Calculated properties

compound & symmetry & method & result & expt. \\
\hline
Li₂SiSe₃ & Cmc2₁ & HSE06 & calculated minimum direct band gap 3.46 eV & - \\
Cs2NaBiCl6 & Fm-3m & HSE06 & calculated minimum direct band gap 4.85 eV & - \\
Cs₃YF₆ & I4/mmm & r2SCAN0 & calculated minimum direct band gap 8.52 eV; ρ_calc 3.97 g/cm3; signed distance to the hull of all other phases (positive above) 81 meV atom⁻¹ & - \\
2H-SnS₂ & - & HSE06+D3 & calculated minimum direct band gap 2.84 eV; ρ_calc 4.64 g/cm3; signed distance to the hull of all other phases (positive above) -81 meV atom⁻¹ & smallest direct gap = 2.88 eV (optical measurement), density = 4.5 g/cm³ (288 to 298 K) \\
CuAu-type InGaP₂ & - & HSE06 & calculated minimum direct band gap 1.75 eV; ρ_calc 4.46 g/cm3; signed distance to the hull of all other phases (positive above) 28 meV atom⁻¹ & Ga0.5In0.5P (alloy, F-43m): band gap = 1.9 eV (298 K, direct, random alloy (disordered Ga/In)) \\
CuAuTeSe₃ & P2₁/m & HSE06 & calculated minimum direct band gap 1.06 eV; calculated SOC-corrected band gap 0.53 eV; ρ_calc 6.98 g/cm3; signed distance to the hull of all other phases (positive above) 27 meV atom⁻¹ & - \\
Mg₂ZnO₃ & Immm & HSE06 & calculated minimum direct band gap 5.44 eV & - \\
Ag2InGaO4 & P-3m1 & HSE06 & calculated minimum direct band gap 2.74 eV & - \\
SnNb2O6 & C2/c & HSE06 & calculated minimum direct band gap 2.77 eV; ρ_calc 5.69 g/cm3; signed distance to the hull of all other phases (positive above) -7 meV atom⁻¹ & - \\
GaAlSb₂ & I4̄2d & HSEsol & calculated minimum direct band gap 1.60 eV; calculated SOC-corrected band gap 1.18 eV; ρ_calc 4.97 g/cm3; signed distance to the hull of all other phases (positive above) 3 meV atom⁻¹ & - \\
NaInS2 & R-3m & HSE06+D3 & calculated minimum direct band gap 3.13 eV; calculated SOC-corrected band gap 2.88 eV; ρ_calc 4.23 g/cm3; signed distance to the hull of all other phases (positive above) -87 meV atom⁻¹ & band gap = 2.3 eV \\
CuAu-I ordered InGaAs₂ & - & HSE06 & calculated minimum direct band gap 0.71 eV & Ga0.5In0.5As (alloy, F-43m): band gap = 0.75 eV \\